{"compound": "oxammite (C2H10N2O5)", "system": "4 GPa", "method": "r2SCAN+D3(BJ)", "lattice constant a [Å]": 7.761, "lattice constant b [Å]": 10.34, "density [g/cm³]": 1.775, "mean distance to the nearest neighbour [Å]": 1.096, "shortest distance from C to its first shell of neighbours [Å]": 1.253, "longest distance from C to its first shell of neighbours [Å]": 1.253, "experiment": "C2H10N2O5 (P21212): a = 8.017, b = 10.309, c = 3.735 Å (diffraction, on the paper's own axes)"}
{"compound": "rhombohedral ZrMnZn3Hg", "space_group": "R3m, rhombohedral", "system": "uniaxial strain ε = +0.8% along [0001]", "method": "PBEsol", "lattice constant a [Å]": 5.008, "lattice constant c [Å]": 13.12, "density [g/cm³]": 9.488, "mean distance to the nearest neighbour [Å]": 2.651, "shortest distance from Hg to its first shell of neighbours [Å]": 2.603, "longest distance from Hg to its first shell of neighbours [Å]": 2.996}
{"compound": "rhombohedral ordered Hg0.2Zn0.8Te", "space_group": "R3m, rhombohedral", "method": "r2SCAN", "lattice constant a [Å]": 4.382, "lattice constant c [Å]": 53.90, "density [g/cm³]": 6.115, "mean distance to the nearest neighbour [Å]": 2.662, "shortest distance from Te to its first shell of neighbours [Å]": 2.638, "longest distance from Te to its first shell of neighbours [Å]": 2.806}
{"compound": "Sc6FeZn5", "space_group": "Immm", "method": "r2SCAN", "lattice constant a [Å]": 4.637, "lattice constant b [Å]": 6.669, "lattice constant c [Å]": 13.87, "density [g/cm³]": 5.053, "mean distance to the nearest neighbour [Å]": 2.796}
{"compound": "cubic carbon diselenide (CSe2)", "space_group": "Pa-3, cubic", "system": "1 GPa", "method": "r2SCAN+rVV10", "lattice constant a [Å]": 6.849, "density [g/cm³]": 3.514, "mean distance to the nearest neighbour [Å]": 1.691, "shortest distance from C to its first shell of neighbours [Å]": 1.691, "longest distance from C to its first shell of neighbours [Å]": 1.691, "change in volume [%]": -8.810}
{"compound": "orthorhombic Ge2Si11C", "space_group": "Imm2, orthorhombic", "method": "r2SCAN", "lattice constant a [Å]": 3.754, "lattice constant b [Å]": 3.759, "lattice constant c [Å]": 37.35, "density [g/cm³]": 2.938, "mean distance to the nearest neighbour [Å]": 2.287, "shortest distance from Ge to its first shell of neighbours [Å]": 2.354}
{"compound": "rhombohedral In2Al5P3As4", "space_group": "R3m, rhombohedral", "system": "1 GPa", "method": "r2SCAN", "lattice constant a [Å]": 4.017, "lattice constant c [Å]": 69.10, "density [g/cm³]": 3.905, "mean distance to the nearest neighbour [Å]": 2.436, "shortest distance from Al to its first shell of neighbours [Å]": 2.347, "longest distance from Al to its first shell of neighbours [Å]": 2.457}
{"compound": "monoclinic Fe3Ni", "space_group": "P2/m, monoclinic", "system": "uniaxial strain ε = -1% along [100]", "method": "PBEsol", "lattice constant a [Å]": 2.399, "lattice constant b [Å]": 3.980, "lattice constant c [Å]": 4.649, "density [g/cm³]": 8.588, "mean distance to the nearest neighbour [Å]": 2.399, "shortest distance from Ni to its first shell of neighbours [Å]": 2.399}
{"compound": "tetragonal AgCuHgSnTe4", "space_group": "I-4, tetragonal", "method": "r2SCAN", "lattice constant a [Å]": 6.403, "lattice constant c [Å]": 12.50, "density [g/cm³]": 6.487, "mean distance to the nearest neighbour [Å]": 2.662}
{"compound": "rhombohedral V6C3N", "space_group": "R3, rhombohedral", "method": "r2SCAN", "lattice constant a [Å]": 5.031, "lattice constant c [Å]": 13.81, "density [g/cm³]": 5.854, "mean distance to the nearest neighbour [Å]": 1.981}
{"compound": "Co2P2O7", "space_group": "P21/c", "method": "r2SCAN", "lattice constant a [Å]": 4.473, "lattice constant b [Å]": 9.838, "lattice constant c [Å]": 5.373, "density [g/cm³]": 4.135, "mean distance to the nearest neighbour [Å]": 1.613, "β of the conventional cell [°]": 97.49, "experiment": "a = 4.488, b = 9.923, c = 5.339 Å (X-ray diffraction, on the paper's own axes)"}
{"compound": "Sn4BiAs2", "space_group": "P1", "method": "PBEsol", "lattice constant a [Å]": 7.106, "lattice constant b [Å]": 7.302, "lattice constant c [Å]": 8.426, "density [g/cm³]": 6.620, "mean distance to the nearest neighbour [Å]": 2.750}
{"compound": "trigonal BaLuP2O8", "space_group": "P-3m1, trigonal", "system": "8 GPa", "method": "r2SCAN", "lattice constant a [Å]": 5.231, "lattice constant c [Å]": 7.219, "density [g/cm³]": 4.875, "mean distance to the nearest neighbour [Å]": 1.672, "shortest distance from O to its first shell of neighbours [Å]": 1.521, "longest distance from O to its first shell of neighbours [Å]": 1.523}
{"compound": "Zr2CoNi3Ge3", "space_group": "Amm2", "system": "-1% biaxial strain in the (001) plane", "method": "r2SCAN", "lattice constant a [Å]": 3.889, "lattice constant b [Å]": 9.891, "lattice constant c [Å]": 6.543, "density [g/cm³]": 8.385, "mean distance to the nearest neighbour [Å]": 2.454, "shortest distance from Ni to its first shell of neighbours [Å]": 2.343}
{"compound": "monoclinic Na2MgZrSeS3", "space_group": "Pm, monoclinic", "method": "HSE06", "lattice constant a [Å]": 6.558, "lattice constant b [Å]": 3.811, "lattice constant c [Å]": 7.023, "density [g/cm³]": 3.352, "mean distance to the nearest neighbour [Å]": 2.650}
{"compound": "La2Ni3", "space_group": "Cmce", "method": "r2SCAN", "lattice constant a [Å]": 4.966, "lattice constant b [Å]": 9.571, "lattice constant c [Å]": 7.961, "density [g/cm³]": 7.967, "mean distance to the nearest neighbour [Å]": 2.658, "shortest distance from Ni to its first shell of neighbours [Å]": 2.483, "experiment": "a = 5.114, b = 9.732, c = 7.907 Å (diffraction, on the paper's own axes)"}